Formula & Symmetry & Case & Method & Remark & Result & measured \\
\hline
MnSe & P6$_3$/mmc & +1.5% biaxial strain in (10$\bar{1}$0), no Poisson relaxation & DFT-PBE & - & net spin moment 0.0 μB/atom & - \\
F$_7$NiRbZr & Cmcm & - & PBE+U & - & average volume per atom 15 A^3/atom & - \\
Ge$_3$Se$_4$Sn & Cm & applied [001]–[010] shear of +2.25% & rev-vdW-DF2 & - & strain energy E$_s$ 1.806 meV per atom; shearing stress 1.010 GPa & - \\
CdSe$_2$Zn & R3m & (0001)-plane biaxial strain: +4.5% & PW91 & - & average volume per atom 28 A^3/atom & - \\
Hf$_2$MoSi$_4$Ti & Pm & (001)-plane biaxial strain: -2% & SevenNet-l3i5 (machine-learned potential) & - & strain energy E$_s$ 8.465 meV per atom; mean biaxial stress (tension positive) -4.371 GPa & - \\
SSeW & P$\bar{3}$m1 & - & HSE06@PBE & - & calculated band gap 1.3 eV & SSeW (P3m1): optical gap 1.89 eV (film, 1 layer, 4 K, reflectance contrast and photoluminescence) \\
SiGe5N8 & Pm & - & DFT (LDA) & - & calculated band gap 2.7 eV & - \\
NiRu$_2$ & Immm & - & DFT (LDA) & - & min. optical phonon freq. at Γ (imag. as negative) 183.9 cm^-1 & - \\
Mg$_3$S$_4$Zn & P3m1 & - & DFT (LDA) & - & calculated min. direct gap 2.649 eV & - \\
Ga$_2$SeTe & P6$_3$mc & - & PBE+D3(BJ) & - & effective mass of electrons 0.08 mₑ & - \\
O$_5$Sc$_2$Si & Cmc2$_1$ & - & DFT-PBE & - & effective mass of electrons 1.17 mₑ & - \\
PdPtSi$_2$ & Pmc2$_1$ & (010)-plane biaxial strain: +3.6% & DFT-PBE & - & longest Pd bond length in the first coordination shell 2.977 Å; strain perpendicular to the (010) plane -3.404 % & - \\
WMoO6 & P4mm & - & DFT-PBE & doubtful: the gap is so narrow that the bands may be crossed or inverted & calculated min. direct gap 0.063 eV & - \\
Cd$_2$Li$_2$NP & R3m & - & DFT-PBEsol & - & formation enthalpy -0.2 eV per atom & - \\
Ga3PAsSb & P3m1 & - & PET-OMAD-S (machine-learned potential) & - & elastic modulus C$_{44}$ 30.66 GPa; Poisson's ratio ν$_H$ in the Hill approximation 0.268; H$_V$ (empirical estimate) 5.157 GPa; polycrystalline longitudinal sound velocity 4.590 km s⁻¹; transverse wave speed c$_T$ in a polycrystalline solid 2.583 km s⁻¹; Debye characteristic temperature from elastic data 298.2 K & - \\
MgCu2HfO4 & P-6m2 & on the lattice of MgCu2TiO4 & AM05 & - & calculated band gap 0.0 eV & - \\
AsIn$_2$P & P$\bar{4}$m2 & - & GW (G0W0 from PBE) & - & calculated band gap 0.6 eV & - \\
WC-type NNb & - & - & CHGNet 0.3.0 (machine-learned potential) & without LO-TO splitting & highest optical phonon frequency at Γ 514 cm^-1 & - \\
HfPtSe$_6$V & P3m1 & (11$\bar{2}$0)-plane biaxial strain: +2% & PBE+D3(BJ) & - & calculated band gap 0.0 eV & - \\
CrMnO$_3$ & R3 & - & PET-OMat-S (machine-learned potential) & - & elastic modulus C$_{44}$ 97.07 GPa; Poisson's ratio ν$_H$ in the Hill approximation 0.286; polycrystalline longitudinal sound velocity 7.735 km s⁻¹; transverse wave speed c$_T$ in a polycrystalline solid 4.235 km s⁻¹; Debye characteristic temperature from elastic data 641.3 K & - \\
Ba$_2$BiPSr & P4/mmm & - & DFT (LDA) & - & min. optical phonon freq. at Γ (imag. as negative) 39.10 cm^-1 & - \\
As$_6$Ga$_5$In & P3m1 & - & DFT-PBEsol & - & average volume per atom 24 A^3/atom & - \\
AgInGe2O6 & R-3 & - & DFT-PBEsol & - & formation enthalpy -1.4 eV per atom & - \\
MoTi & Cmmm & ε_[010] = -2.4%, uniaxial & SevenNet-l3i5 (machine-learned potential) & without LO-TO splitting & highest optical phonon frequency at Γ 226 cm^-1 & - \\
Na2TaNbO6 & R-3 & -3% uniaxial strain along [0001], other dimensions held & DFT-PBE & - & average nearest-neighbor distance 2.066 Å; shortest bond length from Ta to its first coordination sphere 1.985 Å; longest Ta bond length in the first coordination shell 1.985 Å & - \\
GaAl2N3 & Cmc21 & -1.6% biaxial strain in the (001) plane & DFT-PBEsol & - & min. optical phonon freq. at Γ (imag. as negative) 132.4 cm^-1; relative permittivity ε$_r$ (electronic contribution, averaged over directions) 4.911 & - \\
W2Rh2C & R-3m & - & PET-OMAD-S (machine-learned potential) & - & shear modulus (VRH average) 125.4 GPa; modulus of elasticity (Hill average) 328.2 GPa; elastic modulus C$_{11}$ 462.1 GPa; elastic modulus C$_{12}$ 189.1 GPa; elastic modulus C$_{13}$ 186.7 GPa; elastic modulus C$_{33}$ 528.0 GPa & - \\
Al$_3$GaO$_6$ & R3 & ε_[0001] = +3%, uniaxial & DFT-PBEsol & - & average Poisson strain -0.560 % & - \\
wurtzite AsGa & P6$_3$mc & (0001)-plane biaxial strain: -1.5% & PET-OMAD-S (machine-learned potential) & - & strain energy E$_s$ 4.941 meV per atom; mean biaxial stress (tension positive) -2.381 GPa & - \\
In4GaAlP6 & Cm & +3% uniaxial strain along [100] & DFT-PBEsol & - & calculated band gap 0.8 eV & - \\
Cr$_2$HfN$_4$Ti & P2/m & applied [100]–[010] shear of +3.6% & PET-OMat-S (machine-learned potential) & - & strain energy E$_s$ 5.184 meV per atom; shearing stress 4.698 GPa & - \\
Na$_2$O$_4$Se & Fddd & ε_[001] = +2.4%, uniaxial & DFT-PBE & - & strain energy E$_s$ 1.769 meV per atom; uniaxial stress (+ tensile, − compressive) 1.687 GPa & - \\